Calculated properties

When Al4GaSc3N8 [Cm, #8] (under biaxial strain of +1% in the (010) plane) is calculated with HSE06, the calculated minimum direct band gap is 4.482 eV, the energy difference ΔE with respect to the unstrained lattice is 2.273 meV/atom and the avg. in-plane stress (+ = tension) is 3.122 GPa.
We ran r2SCAN+SOC on GaAgPdPt [P4mm, #99] and found that its ΔEf is -0.4 eV atom⁻¹.
We ran r2SCAN+D3(BJ) on C6H10Cl4N4Pt [P-1, #2] (at a pressure of 1 GPa) and found that its effective mass of electrons is 2.59 mₑ.
We ran r²SCAN on AlRuCo3Ti3 [C222_1, #20] (shear strain of +2.25% between the [100] and [010] directions) and found that its density of states N(E) averaged over approximately EF ± 0.4 eV is 0.398 states/eV per atom, its degree of spin polarisation around EF is 79.07 %, its highest spin magnetic moment among all atomic sites is 1.216 Bohr magnetons, its energy difference ΔE with respect to the unstrained lattice is 2.242 meV/atom and its shear stress is 2.410 GPa.
When Sr2Pt3LiBi4 [P-4m2] is calculated with PET-OMAD-S (machine-learned potential), the V/N is 25 Å³ per atom.
When Tl3AsSe3 (thallium arsenic selenide) [R3m, #160] (+1.5% uniaxial deformation along [1-100]) is calculated with rev-vdW-DF2, the energy difference ΔE with respect to the unstrained lattice is 0.337 meV/atom and the uniaxial normal stress (compression negative) is 0.206 GPa.
When RhZrLiSi [F-43m, #216] is calculated with LDA, the calculated energy gap is 1.5 eV.
When Al2Sc2Li4Se3S5 [P1, #1] is calculated with PET-MAD-S 1.6+D3(BJ) (machine-learned potential) (remark: without LO-TO splitting), the highest Γ-point phonon frequency is 441 cm^-1.
When C4H10N12O8 (C2/c) at ambient pressure is measured, the volume is 10.27 Å³/atom (296 K, diffraction). When C4H10N12O8 [C2/c] (at 3 GPa) is calculated with PET-OMat-S+D3(BJ) (machine-learned potential) (remark: doubtful: it relaxed to a cell whose proportions differ from the given one's by over 8%), the V/N is 9 Å³ per atom.
We ran r²SCAN on Ag5Eu4Sr [P4/mmm, #123] and found that its degree of spin polarisation around EF is 37.43 %, its G_Hill is 17.35 GPa, its VRH-averaged elastic modulus E is 45.04 GPa, its elastic constant C11 is 54.03 GPa, its elastic constant C12 is 29.98 GPa and its elastic constant C13 is 27.69 GPa.
We ran r²SCAN on LiPtBa4 [C2/m, #12] and found that its Li-site bond length averaged over the 6 nearest neighbours is 3.623 angstrom.
We ran AM05 on CMn2 [C2/m, #12] (++−− spin pattern) and found that its net magnetic moment μ is 0.0 μ_B/atom.
When Hf2Pr2O5S2 [I4/mmm, #139] (with the lattice vectors of Pr2Ti2O5S2) is calculated with PBEsol, the density of states N(E) averaged over approximately EF ± 0.4 eV is 1.052 states/eV per atom, the degree of spin polarisation around EF is 98.55 % and the highest spin magnetic moment among all atomic sites is 1.859 Bohr magnetons.
We ran BLYP on ZnCdMgS3 [P6_3mc, #186] and found that its mh* (harmonic average over directions) is 0.647 mₑ.
We ran SevenNet-0 (machine-learned potential) on Pd8Ta [I4/mmm, #139] and found that its wavenumber of the lowest-lying optical phonon at the Brillouin zone centre (negative if imaginary) is 66.08 cm^-1.
When CoFeSc2 [P4/mmm, #123] is calculated with rMS-RPBEl (remark: doubtful: the run may have ended in a false, metastable or unconverged electronic or spin state), the density of states N(E) averaged over approximately EF ± 0.2 eV is 0.832 states/eV per atom, the mean Fermi velocity ⟨vF⟩ is 3.257 10⁵ m/s and the highest spin magnetic moment among all atomic sites is 0.315 Bohr magnetons.